[PET-MAD-S 1.6 (machine-learned potential)] ordered Hf0.5Zr0.5NbGe in I4mm, no. 107: bulk modulus = 133 GPa
[PBEsol] ZnPtSc in Cmcm, no. 63: electron-phonon coupling constant λ = 0.281, electrons' mean free path at 300 K = 9.890 nm
[LDA] ordered PdS0.5Se0.5 in P-4m2, no. 115: volume = 19 Å³ per atom
[r²SCAN] rhombohedral BFO in R3c, no. 161, -1% biaxial strain in the (0001) plane: volume = 12 Å³ per atom [experiment: unstrained BiFeO3 (R3c): volume = 12.40 Å³/atom (10 K, diffraction)]
[r2SCAN+D3(BJ)] BaSrCa2O2Se2 in P3m1: hole mass (harmonic mean over directions) = 1.382 m_e
[PET-OMat-S (machine-learned potential)] ordered Cd0.25Zn0.5Hg0.25S0.25Te0.75 in Amm2, no. 38: volume = 30 Å³ per atom
[MACE-MPA-0 (machine-learned potential)] InSrB2O6 in R-3, no. 148: shear modulus (Hill average) = 28.52 GPa, Young's modulus (Hill average) = 77.24 GPa, elastic constant C11 = 159.6 GPa, elastic constant C12 = 77.98 GPa, elastic constant C13 = 63.73 GPa, elastic constant C33 = 97.57 GPa
[HISS] KAsF4 in C2, no. 5, -0.75% biaxial strain in the (001) plane: calculated band gap = 7.0 eV
[r²SCAN] PtRhGe in F-43m, no. 216: density of states within about 0.2 eV of the Fermi level = 0.349 states/eV per atom, mean Fermi velocity = 8.408 10⁵ m/s
[r2SCAN0] ordered Ga0.8Al0.2Sb in Imm2, no. 44: calculated smallest direct gap = 1.768 eV [experiment: Ga0.8Al0.2Sb (alloy, F-43m): band gap = 0.94 eV (300 K, cast ingot, p-type 8.6e17 to 2.8e18 cm-3, optical)]
[PBEsol] ScZr2MgN in P4/mmm: bulk modulus = 122 GPa
[HISS+SOC] AlWNbTi in P4mm, no. 99 (remark: without LO-TO splitting): top optical phonon = 322 cm⁻¹
[r²SCAN] Nb3ZrC2N2 in P3m1, no. 156: density = 7.562 g/cm³, mean distance to the nearest neighbour = 2.242 Å, lattice constant a = 3.049 Å, lattice constant c = 11.51 Å, mean distance from the Zr site to its 6 nearest neighbours = 2.326 Å
[PBEsol] CdCu2SiS3Se in Cm, no. 8: mean electron mass = 0.15 electron masses
[PET-MAD-S 1.6 (machine-learned potential)] CaTl2GeS4 in I-42m, no. 121: lowest optical phonon at the zone centre (negative if imaginary) = 25.58 cm⁻¹
[r²SCAN] WLi2NaO3F3 in R3, no. 146: mean electronic relative permittivity = 2.615, long-wavelength refractive index (mean over directions) = 1.617, birefringence (extraordinary less ordinary index) = -0.111
[TPSS] Al2Sr2Si2P3N3 in P1, no. 1 (remark: doubtful: it includes the strain energy of another functional's geometry): energy of mixing from SrAlSiN3 and SrAlSiP3 in the P21 structure = 77.27 meV/atom
[SOGGA11] InNiPdAl in F-43m, no. 216: density of states within about 0.2 eV of the Fermi level = 0.419 states/eV per atom, mean Fermi velocity = 8.086 10⁵ m/s
[r²SCAN] Ga2Ni4TiY in P-6m2, no. 187, on the lattice of YScNi4Ga2: resistivity from phonons at 300 K (in the basal plane) = 27.95 μΩ cm, resistivity from phonons at 300 K (along c) = 98.12 μΩ cm, electron-phonon coupling constant λ = 0.494, electrons' mean free path at 300 K = 3.880 nm
[PET-OMat-S (machine-learned potential)] Al3Ni2Rh in P4/mmm, no. 123: volume = 13 Å³ per atom
[r²SCAN] Hg3LiPd2Y6 in I4mm, no. 107: density = 7.840 g/cm³, mean distance to the nearest neighbour = 3.068 Å, lattice constant a = 5.097 Å, lattice constant c = 22.09 Å, mean distance from the Hg site to its first shell of neighbours = 3.341 Å
[r²SCAN] AlAg2AsS4 in P1, no. 1, +0.8% biaxial strain in the (001) plane: calculated smallest direct gap = 1.548 eV
[r²SCAN] tungsten digermanide in I4/mmm, no. 139, -1% biaxial strain in the (001) plane: density of states within about 0.2 eV of the Fermi level = 0.227 states/eV per atom, mean Fermi velocity = 4.758 10⁵ m/s, energy relative to the unstrained cell = 4.221 meV/atom, mean in-plane stress, positive in tension = -4.462 GPa
[PBEsol+DMFT] VZrCN in P4/nmm, on the lattice of VTiCN: largest lasting moment of a d shell in the paramagnet = 0.163 μB, largest instantaneous moment of a d shell = 1.739 μB, mass enhancement of the quasiparticles = 1.162